First-principles data

Q: What does SevenNet-0 (machine-learned potential) give for CrFeO3 [R3c] (-1% biaxial strain in the (0001) plane)?
A: The energy relative to the unstrained cell is 1.640 meV/atom and the mean in-plane stress, positive in tension is -2.538 GPa.

Task: estimate the GGA-PBEsol result for BaSrTiHfO6 [I-4] (-1% biaxial strain in the (110) plane).
Answer: energy relative to the unstrained cell 3.411 meV/atom and mean in-plane stress, positive in tension -3.995 GPa

Task: estimate the rVV10 result for Fe2CoNi [Fm-3m] (at 3 GPa).
Answer: density of states within about 0.2 eV of the Fermi level 1.497 states/eV per atom, mean Fermi velocity 1.921 10⁵ m/s, spin polarisation near the Fermi level -80.33 % and largest spin moment on one atom 2.627 μB

Q: What does r²SCAN give for perovskite caesium cadmium fluoride (+3.6% uniaxial strain along [001], other dimensions held)?
A: The mean electron effective mass is 0.43 m_e.

Q: What does GGA-PBEsol give for InGa2AlSb4 [R3m] (-1% uniaxial strain along [11-20])?
A: The volume is 30.1 Å³/atom.

Task: estimate the r²SCAN result for MgMn4O9 [P4/n].
Answer: net magnetic moment 0.86 μB/atom

Task: estimate the GGA-PBE result for MgZn2S2Se [P3m1] (-3% biaxial strain in the (0001) plane).
Answer: volume 21.4 Å³/atom

Task: estimate the GGA-PBEsol result for Ag2CuBi [P3m1] (at 2.5 GPa).
Answer: volume 18.7 Å³/atom

Q: What does HSE give for YScGaN3 [P3m1]?
A: The calculated band gap is 1.81 eV.

Experimentally, unstrained Fe (Im-3m) has a density of 7.86 g/cm³ (pure).
Q: What does GGA-PBE give for bcc elemental iron (-1.5% biaxial strain in the (001) plane)?
A: The density is 8.309 g/cm³, the mean distance to the nearest neighbour is 2.439 Å, the shortest distance from Fe to its first shell of neighbours is 2.439 Å, the longest distance from Fe to its first shell of neighbours is 2.439 Å and the strain normal to the (001) plane is 1.646 %.

Task: estimate the GGA-PBEsol result for In4P2NSb [R3m].
Answer: formation energy 0.06 eV/atom

Task: estimate the PW91 result for LiFe6Ga4 [R-3m].
Answer: net magnetic moment 1.04 μB/atom

Q: What does LDA give for Ge2As2Te5 [P-3m1] (+0.8% biaxial strain in the (0001) plane)?
A: The volume is 25.9 Å³/atom.

In experiments on SrRuO3 (Pnma), the volume is 12.08 Å³/atom (diffraction).
Q: What does GGA-PBEsol give for SrRuO3 [Cmcm]?
A: The volume is 11.8 Å³/atom.

Task: estimate the GGA-PBEsol result for AuMn [Pm-3m] (on the lattice of VMn).
Answer: density of states within about 0.2 eV of the Fermi level 1.098 states/eV per atom, mean Fermi velocity 3.605 10⁵ m/s, spin polarisation near the Fermi level -48.42 %, elastic constant C11 401.5 GPa, elastic constant C12 469.5 GPa and elastic constant C44 226.1 GPa

Task: estimate the rSCAN result for SnSi3O8 [P-4m2].
Answer: calculated band gap 4.25 eV